Computed values

At the r2SCAN+rVV10 level, ZnAl₂SnO₆ (Cm) shows a mean atomic volume of 10 Å3/atom.
At the r2SCAN+rVV10 level, Ru₃Te₅ (C2/c) shows a mean atomic volume of 22 Å3/atom.
According to r2SCAN+U, NiGeWO₆ (P3c1) has a mean atomic volume of 11 Å3/atom.
According to r2SCAN+U, cupric ferrite (Pnma) has a mean atomic volume of 10 Å3/atom.
At the r²SCAN level, alpha-trisilicon tetranitride shows a mean atomic volume of 10 Å3/atom. Experiment gives Si3N4 (P31c) a volume of 10.49 Å³/atom (diffraction).
At the r2SCAN+rVV10 level, Sr₃Ca₆SiSb₂N₂ (P3̄m1) shows a mean atomic volume of 26 Å3/atom.
According to r2SCAN+U, Fe₃Mo₂F₁₅ (C2/m) has a mean atomic volume of 17 Å3/atom.
At the r2SCAN+rVV10 level, AgGa4P3Se2 (P-4m2) shows a mean atomic volume of 22 Å3/atom.
According to r2SCAN+rVV10, SnSe₇ (P1) has a mean atomic volume of 29 Å3/atom.
According to r2SCAN+rVV10, CoRhSbAs3 (P21/c) (no spin) has a mean atomic volume of 17 Å3/atom.
According to r2SCAN+rVV10, In₂SbSe₅ (Pm) has a mean atomic volume of 27 Å3/atom.
At the r2SCAN+U level, TiO (Pm-3m) shows a mean atomic volume of 11 Å3/atom. In experiments on TiO (Fm-3m), the volume is 9.89 Å³/atom (diffraction).
According to HSE06+D3, Al₂TiS₄ (P4̄m2) has a mean atomic volume of 18 Å3/atom.
According to r²SCAN, FePdGa₃ (P3m1) has a mean atomic volume of 15 Å3/atom.
At the LDA level, manganese disulphide (Pa3̄) shows a mean atomic volume of 13 Å3/atom.
At the r²SCAN level, WMo2N (R-3m) shows a mean atomic volume of 13 Å3/atom.